{"formula": "Rb₄GaI₅", "sg": "I4", "xc": "r²SCAN", "mean atomic volume [Å3/atom]": 48.2}
{"formula": "CdI2-type HfS₂", "case": "at p = 4.5 GPa", "xc": "PET-MAD-S 1.6+D3(BJ) (machine-learned potential)", "mean atomic volume [Å3/atom]": 20.2}
{"formula": "La2Rh3Ge", "sg": "R-3m", "xc": "PET-OMat-S (machine-learned potential)", "second-order elastic constant C44 [GPa]": 14.38, "VRH Poisson's ratio": 0.376}
{"formula": "SrCaMn₄Ge₄", "sg": "Cmmm", "xc": "GGA-PBEsol", "formation energy per atom [eV atom⁻¹]": -0.33}
{"formula": "NaBO₂", "sg": "Cmc2₁", "case": "uniaxial strain ε = +1.5% along [010]", "xc": "PET-OMat-S+D3(BJ) (machine-learned potential)", "remark": "doubtful: it relaxed to a cell whose proportions differ from the given one's by over 8%", "mean atomic volume [Å3/atom]": 12.7, "measured": "unstrained NaBO2 (R-3c): volume 11.08 Å³/atom (diffraction)"}
{"formula": "cadmium dolomite (CdMgC₂O₆)", "xc": "r²SCAN", "crystal density [g/cm³]": 4.140, "mean nearest-neighbour distance [Å]": 1.468, "unit-cell parameter a [Å]": 4.787, "lattice parameter c [Å]": 15.57, "mean distance d_avg of the 6 nearest atoms from the Cd site [Å]": 2.318, "measured": "a = 4.777, c = 15.641 Å (dolomite type)"}
{"formula": "BaAu₂Sn₂", "sg": "P2₁/m", "xc": "GGA-PBEsol", "remark": "doubtful", "mean density of states in a window of roughly ±0.2 eV centred on E_F [states/eV per atom]": 0.487}
{"formula": "CsKPdCl₄", "sg": "Pmmm", "xc": "B3PW91", "calculated E_g [eV]": 3.53}